{"compound": "Ni₇Cu₂", "space_group": "P3̄1m", "system": "at 8 GPa", "method": "DFT (r2SCAN)", "net magnetic moment [μB/atom]": 0.48}
{"compound": "TlCrF6", "space_group": "R-3", "method": "TASK", "net magnetic moment [μB/atom]": 0.38}
{"compound": "SbNO", "space_group": "I2₁2₁2₁", "system": "-1.5% uniaxial strain along [001]", "method": "hybrid DFT (HSE06)", "longest distance from N to its first shell of neighbours [Å]": 1.917, "mean transverse strain [%]": 0.547}
{"compound": "B2 PuSe", "method": "DFT (PBEsol)", "formation energy [eV/atom]": -1.54}
{"compound": "Na2ThSb2", "space_group": "P-3m1", "system": "+1.5% shear strain between [1-100] and [11-20]", "method": "HISS", "remark": "doubtful", "mean electron effective mass [m_e]": 0.57}
{"compound": "ZnGd₃O", "space_group": "R3̄m", "method": "hybrid DFT (HSE06)", "calculated band gap [eV]": 0.00}
{"compound": "In₂Ga₂SeTe₃", "space_group": "Fmm2", "method": "PET-MAD-S 1.6 (machine-learned potential)", "remark": "without LO-TO splitting", "highest zone-center phonon frequency [cm-1]": 250}
{"compound": "Co₃NiAl₄", "space_group": "P3m1", "method": "r²SCAN+rVV10", "elastic constant C13 [GPa]": 83.19, "elastic constant C33 [GPa]": 195.1, "elastic constant C44 [GPa]": 50.57, "largest spin moment on one atom [μB]": 1.823, "Poisson's ratio (Hill average)": 0.307, "longitudinal speed of sound in a polycrystal [km/s]": 6.143}
{"compound": "Pb₂Mg₂SSe₃", "space_group": "P4mm", "method": "M06-SX", "calculated smallest direct gap [eV]": 1.722}
{"compound": "VMoFe", "space_group": "P4/nmm", "method": "MACE-MPA-0 (machine-learned potential)", "shear modulus (Hill average) [GPa]": 100.2, "Young's modulus (Hill average) [GPa]": 266.6, "elastic constant C11 [GPa]": 376.2, "elastic constant C12 [GPa]": 186.2, "elastic constant C13 [GPa]": 203.6, "elastic constant C33 [GPa]": 433.9}
{"compound": "zinc-blende VS", "method": "vdW-DF-cx", "density of states within about 0.2 eV of the Fermi level [states/eV per atom]": 0.551, "mean Fermi velocity [10⁵ m/s]": 3.901, "spin polarisation near the Fermi level [%]": -4.72, "largest spin moment on one atom [μB]": 2.028}
{"compound": "Ag₂Ga₃Sn", "space_group": "C2/m", "method": "DFT (r2SCAN)", "formation energy [eV/atom]": 0.15}
{"compound": "SrAl₆", "space_group": "P4/mmm", "system": "on the lattice of SrGa6", "method": "DFT (r2SCAN)", "mean distance to the nearest neighbour [Å]": 2.601, "mean distance from the Al site to its first shell of neighbours [Å]": 2.551}
{"compound": "Sn₃S₂Se₂Te₂", "space_group": "P3m1", "system": "on the lattice of Pt3S2Se2Te2", "method": "r²SCAN+D3(BJ)", "mean distance to the nearest neighbour [Å]": 2.649, "mean distance from the Sn site to its 6 nearest neighbours [Å]": 2.675}
{"compound": "Cs₅AuCl₄", "space_group": "C2/m", "method": "HSE03", "calculated band gap [eV]": 3.85}
{"compound": "ScSbS", "space_group": "P4/nmm", "system": "+1.5% uniaxial strain along [001]", "method": "DFT (r2SCAN)", "density of states within about 0.2 eV of the Fermi level [states/eV per atom]": 0.106, "energy relative to the unstrained cell [meV/atom]": 2.122, "uniaxial stress, positive in tension [GPa]": 2.035}
{"compound": "H2Ca2O3", "space_group": "P-3m1", "system": "+1.6% uniaxial strain along [11-20], other dimensions held", "method": "rev-vdW-DF2", "onset of strong absorption (10 per μm) [eV]": 4.988, "reflectance at 589 nm [%]": 8.235, "refractive index at 589 nm": 1.805, "extinction coefficient at 589 nm": 0.000, "refractive index at 193 nm": 1.909, "extinction coefficient at 193 nm": 0.420}
{"compound": "As₅P₃", "space_group": "P1", "system": "P1 order with 42% unlike pairs", "method": "SOGGA", "remark": "doubtful: it includes the strain energy of another functional's geometry", "energy relative to the P1 order with 75% unlike pairs [meV/atom]": -12.74}
{"compound": "Tl2MnSnTe4", "space_group": "I-42m", "system": "-1% biaxial strain in the (001) plane", "measured": "unstrained Tl2MnSnTe4 (I-42m): volume 31.72 Å³/atom (175 K, diffraction)", "method": "DFT (r2SCAN)", "volume [Å³/atom]": 32.8}
{"compound": "FeCoSi", "space_group": "P3m1", "system": "-1% biaxial strain in the (11-20) plane", "method": "PBEsol+DMFT", "largest lasting moment of a d shell in the paramagnet [μB]": 2.326, "largest instantaneous moment of a d shell [μB]": 2.580}
{"compound": "Y₄Ag₃Zn", "space_group": "P4/mmm", "system": "-1% biaxial strain in the (001) plane", "method": "PET-MAD-S 1.6 (machine-learned potential)", "volume [Å³/atom]": 23.4}
{"compound": "Li₂SrGeS₃Se", "space_group": "Cm", "method": "hybrid DFT (HSE06)", "mean distance from the Sr site to its 8 nearest neighbours [Å]": 3.192}
{"compound": "Ba₂SrPbS₄", "space_group": "P2/m", "system": "on the lattice of Ba2SrCaS4", "method": "DFT (PBEsol)", "remark": "doubtful", "hole mass (harmonic mean over directions) [m_e]": 0.523}
{"compound": "Cd₆Se₄TeS", "space_group": "C222", "method": "DFT (PBEsol)", "formation energy [eV/atom]": -0.53}
{"compound": "Ca₂HfSe₄", "space_group": "P2₁/m", "method": "DFT (PBEsol)", "mean electron effective mass [m_e]": 0.53}
{"compound": "Fe₂CoPd₈", "space_group": "C2/m", "method": "DFT (PBEsol)", "net magnetic moment [μB/atom]": 0.98}
{"compound": "Ga₂Al₃O₈", "space_group": "C2/m", "method": "DFT (r2SCAN)", "lattice constant a [Å]": 9.745, "lattice constant b [Å]": 5.712, "lattice constant c [Å]": 4.898, "density [g/cm³]": 4.569, "mean distance to the nearest neighbour [Å]": 1.859, "β of the conventional cell [°]": 111.8}
{"compound": "Ni₂MnSb", "space_group": "P4₂/mmc", "method": "PET-OMat-S (machine-learned potential)", "transverse speed of sound in a polycrystal [km/s]": 1.883, "elastic Debye temperature [K]": 260.4}
{"compound": "Ba₂CoAuN", "space_group": "P4/mmm", "method": "PET-OMat-S (machine-learned potential)", "lowest optical phonon at the zone centre (negative if imaginary) [cm⁻¹]": 44.98}
{"compound": "Co₄Cu₅Ni", "space_group": "P2/m", "system": "+1.6% uniaxial strain along [100], other dimensions held", "method": "DFT (PBEsol)", "net magnetic moment [μB/atom]": 0.70}
{"compound": "Ti₂TaMoC₃", "space_group": "P1̄", "system": "P-1 order with 60% unlike pairs", "method": "DFT-LDA", "remark": "doubtful: it includes the strain energy of another functional's geometry", "energy relative to the P-1 order with 80% unlike pairs [meV/atom]": -3.962}
{"compound": "ordered AlAs₀.₈Sb₀.₂", "space_group": "I4̄", "method": "hybrid DFT (HSE06)", "remark": "doubtful", "mean electron effective mass [m_e]": 0.31}